Computed values

KNaCdSnS4 (space group I-4) was studied in GGA-PBEsol, where its calculated direct gap Eg,dir equals 1.919 eV. InAl2BP4 (space group Cm) was studied in GGA-PBEsol, where its harmonic average of the effective mass of holes over crystal directions equals 0.368 m₀. Ba2Ag2ZnO2Te2 (space group I4/mmm) was studied in HSE, where its calculated direct gap Eg,dir equals 0.849 eV. ordered Cd0.8Zn0.2Se (space group I-4) (biaxial ε∥ = -3.6%, (001) plane) was studied in GGA-PBEsol, where its electron effective mass m* equals 0.06 m₀. Within r²SCAN, RhAsS (space group Pmn21) is found to have a bulk modulus B0 of 150 GPa. Ag7Ge (space group Fm-3m) (on the lattice of Pd7Ge) was studied in r²SCAN, where its mean nearest-neighbour distance equals 2.761 Å and its mean distance between the silver site and the 12 closest atoms equals 2.761 Å. MgZrCoRh (space group P-42m) was studied in r²SCAN+rVV10, where its formation energy from the elements equals -0.40 eV atom⁻¹. Within SevenNet-0 (machine-learned potential), Ca2LaAg2Ga7 (space group R-3m) is found to have a C44 of 15.71 GPa, a Poisson's ratio νH in the Hill approximation of 0.384, an aggregate compressional wave velocity VP of 3.556 km/s, a transverse acoustic velocity vT in polycrystalline form of 1.543 km/s and a Debye characteristic temperature from elastic data of 189.5 K. Within PET-MAD-S 1.6 (machine-learned potential), Zr2Ti3Ge4 (space group P21/c) is found to have a volume per atom of 17.2 A^3/atom. Within PET-OMat-S (machine-learned potential), AgAl5 (space group P4/mmm) is found to have a formation energy from the elements of -0.01 eV atom⁻¹. Within r²SCAN, Ba2FeTaO6 (space group P4/mmm) (constrained to the Sr2FeTaO6 lattice) is found to have a mean nearest-neighbour distance of 2.116 Å and a mean distance between the barium site and the 12 closest atoms of 2.828 Å. Within rVV10, C7H8N4Te (space group P21) (biaxial ε∥ = -1%, (010) plane) is found to have a volume per atom of 10.9 A^3/atom. ordered Rb2Zr0.5Ti0.5As2 (space group I222) was studied in HSE, where its Debye characteristic temperature from elastic data equals 155.0 K. Within HISS, CoSn4 (space group Ccce) is found to have a density of states within about 0.2 eV of the Fermi energy of 0.224 states/eV per atom. MoCo5Si4 (space group P4/mmm) (constrained to the MoRu5Si4 lattice) was studied in rev-vdW-DF2, where its density of states within about 0.2 eV of the Fermi energy equals 0.605 states/eV per atom, its spin polarization P close to the Fermi level equals 1.77 % and its largest on-site spin moment equals 0.787 μ_B. Sc4PdPt2Ga (space group R-3m) was studied in HSE12s, where its calculated E_gap equals 0.00 eV. Within r²SCAN, La5CoSn (space group P4/mmm) (under biaxial strain of -3.6% in the (001) plane, other dimensions fixed) is found to have a density of states within about 0.2 eV of the Fermi energy of 1.073 states/eV per atom, an E_strained − E_unstrained of 29.31 meV/atom and an average in-plane stress (tensile positive) of -4.636 GPa. Within HSE, Ca2AgHgAs2 (space group P-6m2) (constrained to the Ca2AgAuAs2 lattice) is found to have a density of states within about 0.2 eV of the Fermi energy of 0.363 states/eV per atom. CuCNO (space group P63mc) was studied in DFT-LDA, where its electron effective mass m* equals 0.61 m₀. Within r²SCAN+rVV10, C12H14MnN4O14 (space group P-1) (at p = 1 GPa) (remark: without LO-TO splitting) is found to have a highest-frequency Γ mode without LO–TO splitting of 3690 1/cm. Nb2Fe2In (space group P4/mbm) was studied in r²SCAN, where its formation energy from the elements equals 0.19 eV atom⁻¹. BaMnZnF6 (space group P312) was studied in GGA-PBEsol, where its magnetic moment equals 0.56 μB/atom. Within GGA-PBEsol, EuRh2 (space group Fd-3m) (-2.4% biaxial strain in the (001) plane) is found to have a ρ of 11.46 g/cm^3, a mean nearest-neighbour distance of 2.744 Å, a shortest Eu–X distance (X in the first shell) of 3.053 Å, a first-shell Eu bond distance (max.) of 3.231 Å and an out-of-plane strain ε⊥ for the (001) orientation of 2.902 %. Within GGA-PBEsol, Y2Sc2O (space group P4/mmm) (remark: without LO-TO splitting) is found to have a highest-frequency Γ mode without LO–TO splitting of 427 1/cm. HfNbLiCuSn4 (space group Pmm2) was studied in GGA-PBEsol, where its density of states within about 0.2 eV of the Fermi energy equals 0.252 states/eV per atom. Within DFT-LDA, La2Pd4Al3Si (space group P-4m2) (remark: doubtful) is found to have a density of states within about 0.2 eV of the Fermi energy of 0.638 states/eV per atom. C14H4F6N4 (space group P-1) was studied in r²SCAN+D3(BJ)-ATM+SOC, where its volume per atom equals 10.9 A^3/atom. As measured, it has a volume of 11.05 Å³/atom (100 K, diffraction). TbMnSb2 (space group P4/nmm) (under biaxial strain of +2.4% in the (001) plane, other dimensions fixed) was studied in GGA-PBEsol, where its magnetic moment equals 1.44 μB/atom. Within HSE, Pt2ZnIn2 (space group P-3m1) (at p = 8 GPa) is found to have a volume per atom of 17.7 A^3/atom. Within PET-OMAD-S+D3(BJ) (machine-learned potential), Lu2GeBr2 (space group P-3m1) is found to have an arithmetic mean of the Voigt and Reuss shear moduli of 13.75 GPa, a polycrystalline Young's modulus (Hill) of 35.98 GPa, a C11 of 54.75 GPa, a C12 of 27.06 GPa, a C13 of 18.47 GPa and a C33 of 46.37 GPa. Within MACE-MPA-0 (machine-learned potential), SrMg5Pb2O (space group Cm) is found to have a formation energy from the elements of -0.63 eV atom⁻¹. Ta2SnO6 (space group C2/m) was studied in GGA-PBEsol, where its harmonic average of the effective mass of holes over crystal directions equals 1.698 m₀.